First-principles data

Q: What does DD-PBE0 give for Zn<sub>4</sub>SSe<sub>2</sub>Te (space group Pmm2) (+1.2% shear strain between [100] and [010])?
A: The theoretical min. direct gap is 2.030 eV.

Task: estimate the HSE06 result for CdZn2S3 (space group P63mc).
Answer: theoretical E<sub>gap</sub> 2.64 eV

Q: What does PET-MAD-S 1.6 (machine-learned potential) give for FrKI<sub>2</sub> (space group R-3m)?
A: The bulk modulus B is 9 GPa.

Q: What does SCAN+rVV10 give for AcCuF6 (space group C2/m) (at 2.5 GPa)?
A: The net spin moment is 0.00 μB/atom.

Task: estimate the PBEsol result for La2Au (space group P-3m1).
Answer: bulk modulus B 32 GPa

Task: estimate the r²SCAN+rVV10 result for V<sub>4</sub>FeW<sub>3</sub> (space group Im-3m) (+5.4% shear strain between [110] and [001]).
Answer: D(E) averaged from about 0.2 eV below to about 0.2 eV above E<sub>F</sub> 0.476 states/eV per atom

Q: What does BEEF-vdW give for PdSbSe (space group Pmn21)?
A: The volume is 23.5 Å^3/atom.
In the lab, PdSbSe (P213) shows a volume of 21.02 Å³/atom (diffraction).

Task: estimate the r2SCAN result for HfGe<sub>2</sub>Si<sub>3</sub>N<sub>8</sub> (space group R-3m).
Answer: effective mass of electrons 0.28 m₀

Task: estimate the LDA result for TiN (space group R3m) (remark: doubtful: it includes the strain energy of another functional's geometry).
Answer: energy relative to the rock-salt phase 102.8 meV atom⁻¹

Q: What does PET-MAD-S 1.6 (machine-learned potential) give for InGaAl2P4 (space group P-4m2)?
A: The average lattice thermal conductivity at room temperature is 28.58 W/mK, the κ<sub>L</sub> perpendicular to c at room temperature is 33.46 W/mK, the c-axis lattice thermal conductivity at room temperature is 18.83 W/mK and the lattice thermal conductivity (κ<sub>xx</sub> + κ<sub>yy</sub> + κ<sub>zz</sub>)/3 at room temperature with one isotope per element is 28.94 W/mK.

Task: estimate the r2SCAN result for Sc<sub>2</sub>InSe (space group R-3m).
Answer: volume 22.4 Å^3/atom

Q: What does optB88-vdW give for Sr3Ag2Sn2P4 (space group P-3m1) (remark: doubtful: it includes the strain energy of another functional's geometry)?
A: The formation energy is -0.55 eV per atom.

Task: estimate the PBEsol+DMFT result for V<sub>3</sub>B<sub>4</sub> (space group Immm).
Answer: largest local d moment surviving at long times in the paramagnet 0.117 Bohr magnetons, instantaneous d-shell moment (maximum over sites) 1.762 Bohr magnetons and quasiparticle mass enhancement 1.181

Task: estimate the MS-B86bl result for Ru<sub>2</sub>PtAl<sub>3</sub> (space group Cmmm) (at 4.5 GPa).
Answer: D(E) averaged from about 0.2 eV below to about 0.2 eV above E<sub>F</sub> 0.237 states/eV per atom

Q: What does r2SCAN give for V<sub>8</sub>Rh (space group I4/mmm) (-1.2% uniaxial strain along [001]) (remark: without LO-TO splitting)?
A: The highest phonon wavenumber at q = 0 (without LO–TO splitting) is 330 cm-1.

Task: estimate the PET-OMAD-S (machine-learned potential) result for Ir3CuAl4 (space group P4/mmm) (remark: without LO-TO splitting).
Answer: highest phonon wavenumber at q = 0 (without LO–TO splitting) 404 cm-1

Q: What does PET-OMat-S (machine-learned potential) give for HfZr2TiO8 (space group P-42m) (+1% biaxial strain in the (100) plane, other dimensions held)?
A: The strain energy is 3.369 meV atom⁻¹ and the average in-plane normal stress (+ tensile, − compressive) is 4.761 GPa.

Task: estimate the LDA result for V4Al3 (space group I4/mmm).
Answer: D(E) averaged from about 0.2 eV below to about 0.2 eV above E<sub>F</sub> 0.628 states/eV per atom

Q: What does PBEsol give for MgLa<sub>2</sub>Y (space group P4mm) (+0.8% biaxial strain in the (001) plane)?
A: The volume is 30.8 Å^3/atom.

Q: What does PBEsol give for CaScZn<sub>4</sub> (space group F-43m) (on the lattice of CaYZn4)?
A: The D(E) averaged from about 0.2 eV below to about 0.2 eV above E<sub>F</sub> is 0.522 states/eV per atom, the Drude ħω_p (rms average over x, y and z) is 4.567 eV and the orientationally averaged ρλ figure of merit is 13.36 10⁻¹⁶ Ω m².

Task: estimate the PBEsol result for CdZr2N (space group R-3m) (on the lattice of MgZr2N).
Answer: room-temperature resistivity 38.1 μΩ·cm

Q: What does r2SCAN give for ScIn<sub>2</sub>BN<sub>4</sub> (space group C2/m)?
A: The volumetric mass density is 6.467 g/cm^3, the average nearest-neighbor distance is 2.053 Å, the lattice parameter along the a axis is 10.49 Å, the length of lattice vector b is 2.973 Å, the unit cell dimension c is 5.671 Å and the conventional unit-cell parameter β is 97.45 °.

Task: estimate the r2SCAN result for NiPt<sub>2</sub>Au<sub>9</sub> (space group C2/m) (+3% biaxial strain in the (001) plane).
Answer: volume 16.9 Å^3/atom

Q: What does r2SCAN give for VMo3Ru4 (space group P-6m2)?
A: The volume is 14.4 Å^3/atom.